Calculated properties

tetragonal iridium oxide [P4_2/mnm, #136]
functional: r²SCAN
ρ(300 K): 8.6 micro-ohm cm
expt.: resistivity = 35 μΩ cm (rutile, bulk)

CsCl-type ruthenium aluminide
functional: r²SCAN
ρ(300 K): 6.9 micro-ohm cm
expt.: resistivity = 14.3 μΩ cm (polycrystal, 300 K, van der Pauw)

tetragonal TaMo [P4/nmm, #129], periodic 4/4 multilayer
functional: GGA-PBEsol
ρ(300 K): 8.8 micro-ohm cm

tetragonal RuIr [P4/mmm, #123]
functional: GGA-PBEsol
ρ(300 K): 6.0 micro-ohm cm

rhombohedral W3Ta2 [R-3m, #166]
functional: GGA-PBEsol
ρ(300 K): 4.9 micro-ohm cm
expt.: Ta0.4W0.6 (alloy, Im-3m): resistivity = 22.5 μΩ cm (polycrystal, powder metallurgy, read from smoothed curve)

NbRh [P63/mmc]
functional: GGA-PBEsol
ρ(300 K): 30.0 micro-ohm cm

body-centered cubic lithium, biaxial ε∥ = -0.8%, (001) plane
functional: GGA-PBEsol
ρ(300 K): 11.1 micro-ohm cm
expt.: unstrained Li (Im-3m): resistivity = 8.47 μΩ cm (273 K, electrical conductivity)

hexagonal Mo2SbP [P-6m2, #187]
functional: GGA-PBEsol
ρ(300 K): 22.1 micro-ohm cm